DFT results

Tl<sub>6</sub>Ti<sub>2</sub>O<sub>7</sub> [C2/m, no. 12]
functional: r2SCAN+rVV10
heat of formation: -1.79 eV/atom

K<sub>2</sub>NiF<sub>6</sub> [P6<sub>3</sub>mc, no. 186]
functional: DFT-r2SCAN
heat of formation: -2.50 eV/atom
expt.: K2NiF6 (Fm-3m): formation enthalpy = -1963 kJ/mol (at 298 K, by solution calorimetry)

TiMoTeSeS<sub>2</sub> [P-3m1, no. 164]
functional: rev-vdW-DF2
heat of formation: -0.92 eV/atom

SrMgCoH6 [P4/nmm]
functional: DFT-r2SCAN
heat of formation: -0.36 eV/atom

Mg<sub>4</sub>Pt<sub>3</sub>H<sub>5</sub> [I4mm, no. 107]
functional: DFT-r2SCAN
heat of formation: -0.55 eV/atom

BeSiB<sub>2</sub>N<sub>4</sub> [I-42m, no. 121]
functional: DFT-r2SCAN
heat of formation: -1.21 eV/atom

NiO<sub>2</sub> [Fd-3m, no. 227]
functional: r2SCAN+U
heat of formation: -0.68 eV/atom

In4S5 [R-3m]
functional: DFT-r2SCAN
heat of formation: -0.66 eV/atom

Ag3Ru4Te8SeCl [Pmn21]
functional: DFT-r2SCAN
heat of formation: -0.33 eV/atom

RuO<sub>2</sub> [P4<sub>2</sub>/mnm, no. 136]
functional: DFT-r2SCAN
heat of formation: -1.21 eV/atom
expt.: formation enthalpy = -72.8 kcal/mol (298 K)

WRe2N [P-6m2]
functional: DFT-r2SCAN
heat of formation: 0.02 eV/atom

BaGe<sub>2</sub>Te<sub>5</sub> [Fd-3m, no. 227]
functional: r2SCAN+rVV10
heat of formation: -0.52 eV/atom

Cu<sub>2</sub>AuTaTe<sub>4</sub> [P-42m, no. 111]
functional: DFT-r2SCAN
heat of formation: -0.31 eV/atom

Sm<sub>3</sub>Pd<sub>4</sub>As<sub>4</sub> [Immm, no. 71]
functional: DFT-r2SCAN
heat of formation: -1.15 eV/atom

GaS [R-3m]
functional: r2SCANh
heat of formation: -0.80 eV/atom
expt.: GaS (P63/mmc): formation enthalpy = -209.2 kJ/mol (298.15 K)

La<sub>4</sub>COBr<sub>2</sub> [P-3m1, no. 164]
functional: DFT-r2SCAN
heat of formation: -1.68 eV/atom

NaAlTe<sub>2</sub> [I-42d, no. 122]
functional: r2SCAN+rVV10
heat of formation: -0.81 eV/atom

Li<sub>2</sub>CuVS<sub>4</sub> [P222, no. 16]
functional: DFT-r2SCAN
heat of formation: -1.07 eV/atom

Pa<sub>2</sub>Fe<sub>3</sub>Co [Cm, no. 8]
functional: DFT-r2SCAN
heat of formation: 0.01 eV/atom

Ca<sub>2</sub>Al<sub>3</sub>Hf<sub>18</sub>N<sub>23</sub> [R3m, no. 160]
functional: DFT-r2SCAN
heat of formation: -1.82 eV/atom

CaB<sub>2</sub> [P6/mmm, no. 191]
functional: DFT-r2SCAN
heat of formation: -0.21 eV/atom

V<sub>2</sub>Be<sub>3</sub>Zn [P6<sub>3</sub>/mmc, no. 194]
functional: DFT-r2SCAN
heat of formation: -0.18 eV/atom

CsRh5S8 [C2/m]
functional: DFT-r2SCAN
heat of formation: -0.71 eV/atom

Ca<sub>4</sub>MgNi [F-43m, no. 216]
functional: revTPSS
heat of formation: -0.01 eV/atom

Bi<sub>4</sub>NiTe<sub>3</sub> [R3m, no. 160]
functional: r2SCAN+rVV10
heat of formation: -0.05 eV/atom

ScZr<sub>2</sub> [Cmcm, no. 63]
functional: DFT-r2SCAN
heat of formation: -0.01 eV/atom

BeGeB<sub>22</sub>As<sub>24</sub> [P-42m, no. 111]
functional: r2SCAN+rVV10
heat of formation: -0.10 eV/atom

Ti<sub>3</sub>Ru<sub>3</sub>AsP<sub>2</sub> [P-62m, no. 189]
functional: r2SCAN+rVV10
heat of formation: -0.99 eV/atom

LiIr [P-6m2, no. 187]
functional: DFT-PBEsol
heat of formation: -0.19 eV/atom

LiY3MgAs4 [P2/m]
functional: r2SCAN+rVV10
heat of formation: -1.49 eV/atom

CaGaB<sub>2</sub>O<sub>5</sub>(OH) [Pna2<sub>1</sub>, no. 33]
functional: DFT-r2SCAN
heat of formation: -2.46 eV/atom

Cd<sub>3</sub>Te<sub>2</sub>S [Cmc2<sub>1</sub>, no. 36]
functional: DFT-r2SCAN
heat of formation: -0.64 eV/atom